Simulation summary

Within DFT (PBE), α-Zr [P63/mmc] is found to have an average DOS within approximately ±0.2 eV of the Fermi level of 1.015 states/eV per atom.
MgZnO2 [Cm] (Cm order with 50% unlike pairs) was studied in TPSS, where its computed band gap equals 1.97 eV. As measured, MgZnO2 (alloy, P63mc) has a band gap of 4.5 eV (film).
Ru2PtNi [P4/mmm] (+2.4% uniaxial strain along [100]) was studied in r²SCAN+rVV10, where its average DOS within approximately ±0.2 eV of the Fermi level equals 1.527 states/eV per atom and its Fermi velocity averaged over the Fermi surface equals 3.309 10⁵ m/s.
rock-salt HfC [Fm-3m] (-3% biaxial strain in the (001) plane, other dimensions held) was studied in DFT (PBE), where its lowest optical-branch frequency at the BZ center (negative for an imaginary mode) equals 413.2 cm⁻¹.